| Compound | Space group | System | Functional | Result | experiment |
|---|---|---|---|---|---|
| KMgCuS$_{2}$ | P2/c, No. 13 | - | SevenNet-0 (machine-learned potential) | V/N 24 Å³/atom | - |
| PdNiCuSi | I$\bar{4}$m2, No. 119 | in the unit cell of PdNiCuGa | hybrid DFT (HSE06) | theoretical bandgap 0.0 eV | - |
| Al$_{5}$P$_{2}$As$_{2}$Sb | R3m, No. 160 | external pressure of 3 GPa | PBE0 | theoretical smallest valence-to-conduction band gap at the same k-point 2.289 eV | - |
| tetragonal PbTiO$_{3}$ | - | - | DFT (r2SCAN) | G$_{H}$ 41.31 GPa; E$_{VRH}$ 103.6 GPa; C11 238.8 GPa; C12 104.3 GPa; C13 72.59 GPa; C33 41.61 GPa | Young's modulus = 81 GPa (298 K), C11 = 235 GPa (single crystal, Brillouin scattering), C12 = 101 GPa (Brillouin scattering), C13 = 70 GPa (tetragonal), C33 = 60 GPa (single crystal, Brillouin scattering) |